Simulation summary

Within DFT-r2SCAN, Ga5Mn2 (P4/mbm, no. 127) is found to have an E_form of -0.1 eV per atom.
Within DFT-HSE06, Sm2O3 (P-3m1) (remark: 4f levels left out) is found to have a computed smallest direct band-gap energy E_g,dir of 5.91 eV. When Sm2O3 (cubic bixbyite, Ia-3) is measured, the band gap is 4.81 eV (powder, diffuse reflectance).
Within DFT-r2SCAN, sodium metazirconate (Na2ZrO3) (C2/c, no. 15) is found to have a computed smallest direct band-gap energy E_g,dir of 5.16 eV.
Within DFT-r2SCAN, La6Nd2O10NF (P2/m) (remark: 4f moments left out) is found to have a magnetic moment of 0.0 μ_B/atom.
Within r²SCAN+rVV10, NbPdTe5 (Pnma) is found to have a calculated density of 7.20 g/cm³, an E_hull (compound itself excluded from the hull) of -8 meV per atom, a cohesive energy E_c of 3.80 eV per atom and a total DOS at the Fermi energy of 0.28 per eV per atom.
Within r²SCAN+U, NiHfB2O6 (Pnn2, no. 34) is found to have a magnetic moment of 0.0 μ_B/atom.
Within DFT-r2SCAN, an Os10Ta3Zr2Sc5(32-1) slab (C2/m, no. 12) is found to have a work function Φ of 4.4 eV.
Na2BaBi3TcO13 (P-3) was studied in vdW-DF-cx, where its cell volume per atom equals 16 Å^3/atom.
Mo3ZnSi5 (Fdd2) was studied in DFT-r2SCAN, where its E_form equals -0.3 eV per atom.
Within DFT-r2SCAN, the (110) surface of Ir2Ga (P2/m) is found to have a specific surface energy of 1.8 J m-2.
CuNi2Ti (P63/mmc, no. 194) was studied in DFT-r2SCAN, where its cell volume per atom equals 12 Å^3/atom.
Na2MgSi (P63/mmc) was studied in DFT-HSE06, where its computed band gap equals 0.4 eV.
Within r²SCAN+rVV10, Na2HI (P4/nmm, no. 129) is found to have a calculated density of 3.14 g/cm³, an E_hull (compound itself excluded from the hull) of 17 meV per atom and a cohesive energy E_c of 2.38 eV per atom.
Within DFT-r2SCAN, Hf6Sc8N9 (R3m, no. 160) is found to have a magnetic moment of 0.0 μ_B/atom.
Na2AcF5 (Cmcm) was studied in PBE0, where its cell volume per atom equals 16 Å^3/atom.
Within DD-r²SCANH with spin-orbit coupling, Al2TeO6 (Pnma, no. 62) is found to have a computed band gap of 6.0 eV.